Simulation summary

Task: estimate the r2SCAN meta-GGA result for tetragonal KCuSe (space group No. 129) (spin-unpolarized).
Answer: calculated minimum direct band gap 0.72 eV

Task: estimate the HSE06 hybrid DFT result for monoclinic SrB2O3F2 (space group No. 4).
Answer: calculated minimum direct band gap 9.48 eV, calculated density 4.05 g/cm³ and energy relative to competing phases 34 meV atom⁻¹

Q: What does HSE06 hybrid DFT give for hexagonal FeInO3 (space group P63/mmc)?
A: The calculated minimum direct band gap is 3.09 eV and the calculated density is 6.19 g/cm³.

Task: estimate the HSE06 hybrid DFT result for CLYC (Cs2LiYCl6).
Answer: calculated minimum direct band gap 6.33 eV
When it is measured, the band gap is 7.5 eV (estimate from optical spectroscopy).